ZnMnO3 [R-3], (0001) surface | HSE06, as a correction to r2SCAN+U+rVV10 | HSE06 ionization potential: 7.23 eV | E_vac − E_CBM (HSE06, most stable face): 3.91 eV
hexagonal Hg5Gd [P-62m] | r2SCAN | shear modulus μ: 10 GPa | elastic modulus (E): 27 GPa
CdCN2 [R-3m] | r2SCAN | net spin moment: 0.00 μB per atom
CaMn2Sb2 [P-3m1] | HSE06 | theoretical smallest direct gap: 1.95 eV
cubic Ti7LuN8 [Fm-3m] | r2SCAN | bulk modulus: 279 GPa
hexagonal AlTi2N [P63/mmc] | OFR2 | volume per atom: 12.9 Å3/atom
wurtzite-derived Mg2SbN3 [Cmc21] | HSE06+D3 | net spin moment: 0.00 μB per atom
trirutile-type Ta2MgO6 | PBE0 | theoretical VBM–CBM gap: 5.22 eV [observed: optical gap 4.28 eV (at an unstated temperature, from the absorption edge in transmission, on a single crystal)]
monoclinic RuInSr2O6 (10-2) [P21/c] | r2SCAN | specific surface energy: 1.53 J/m^2
orthorhombic MgBi2O5 (101) [Pbca] | r2SCAN | specific surface energy: 0.82 J/m^2
triclinic PdLu8Ge3O20 [P1] | HSE06 | theoretical VBM–CBM gap: 2.24 eV
monoclinic FeSc3Ge3 [C2/m] | r2SCAN | net spin moment: 0.00 μB per atom